We ran r²SCAN on γ-yttrium disilicate and found that its volume is 12.9 A^3/atom. In the lab, Y2Si2O7 (C2/m) shows a volume of 12.92 Å³/atom (280 K, diffraction).
We ran GGA-PBEsol on monoclinic Hg4ZnMgS2Se4 in Cm and found that its volume is 26.0 A^3/atom.
We ran r²SCAN on monoclinic SnTa3Ge5 in C2 and found that its volume is 16.8 A^3/atom.
When trigonal ordered Ga0.5Al0.5Te0.125Se0.875 in P3m1 ((0001) in-plane biaxial strain of +1.5%) is calculated with rev-vdW-DF2, the volume is 26.2 A^3/atom.
When Ag4Au5Zn in P2/m (+0.5% uniaxial strain along [100]) is calculated with PET-MAD-S 1.6 (machine-learned potential), the volume is 17.3 A^3/atom.
We ran r²SCAN+D3(BJ) on Zr3S5Te in P3m1 and found that its volume is 24.0 A^3/atom.
We ran GGA-PBEsol on Er3GaO in Pm-3m and found that its volume is 20.1 A^3/atom.
We ran LDA on hexagonal GaTlSeTe in P-6m2 and found that its volume is 28.2 A^3/atom.
We ran MACE-MPA-0 (machine-learned potential) on monoclinic FeLi2Br5 in Cm and found that its volume is 29.9 A^3/atom.
When zinc silicate-V in Imma ((001) in-plane biaxial strain of +3%) is calculated with PET-OMAD-S (machine-learned potential), the volume is 10.1 A^3/atom. When unstrained Zn2SiO4 (Imma) is measured, the volume is 9.90 Å³/atom (diffraction).
We ran HSE on monoclinic ordered ScNbFeSi0.5Ge1.5 in Cm and found that its volume is 15.7 A^3/atom.
We ran PET-OMat-S (machine-learned potential) on C4H12Cl2CoN20 in P4nc (at 16 GPa) and found that its volume is 7.7 A^3/atom. In the lab, C4H12Cl2CoN20 (P4nc) at ambient pressure shows a volume of 10.23 Å³/atom (153 K, diffraction).
We ran rev-vdW-DF2 on rhombohedral Ba2SbTaO6 in R-3 (pressurized to 6 GPa) and found that its volume is 15.1 A^3/atom.
When chalcopyrite cadmium germanium arsenide is calculated with PBEsol+D3, the volume is 24.3 A^3/atom.
When rhombohedral Pd6Ba2GeAs in R-3m is calculated with PET-OMat-S (machine-learned potential), the volume is 22.4 A^3/atom.
When MgAl2Se4 in P-42m (P-42m order) is calculated with r²SCAN, the volume is 25.2 A^3/atom.
We ran r²SCAN on HfNi3Si4 in Pm (-3% biaxial strain in the (010) plane) and found that its volume is 13.2 A^3/atom.
We ran GGA-PBEsol on monoclinic Al7P2Bi3Sb2 in Cm and found that its volume is 27.4 A^3/atom.
When rhombohedral YMg2SbO6 in R3 is calculated with LAK, the volume is 11.8 A^3/atom.
When paratellurite (tellurium dioxide) (uniaxial [001] strain of +2%) is calculated with HSE, the volume is 15.4 A^3/atom. In the lab, unstrained TeO2 (P41212) shows a volume of 14.66 Å³/atom (diffraction).
When Eu2GeN2O2 in P-3m1 is calculated with GGA-PBEsol, the volume is 16.0 A^3/atom.
We ran HSE on BeCu3S4 in P-43m and found that its volume is 16.6 A^3/atom.
When orthorhombic Co5Cu in Cmmm ((100) in-plane biaxial strain of +2.25%) is calculated with MEAM (force field), the volume is 11.5 A^3/atom.
When rhombohedral RhZnCl6 in R-3 is calculated with GGA-PBEsol, the volume is 20.1 A^3/atom.